DFT results

Formula & Symmetry & Functional & Result & experimental value \\
\hline
MnWO4 & P2/c & r²SCAN+rVV10 & cell length a 4.756 Å; lattice constant b 5.717 Å; lattice parameter c 4.970 Å; unit cell parameter beta 91.02 ° & a = 4.83, b = 5.76, c = 4.994 Å (X-ray diffraction, on the paper's own axes) \\
Heusler Ni$_{2}$NbGa & No. 225 & r²SCAN-L & cell length a 5.963 Å & a = 5.956 Å (experimental value quoted from Waki et al.) \\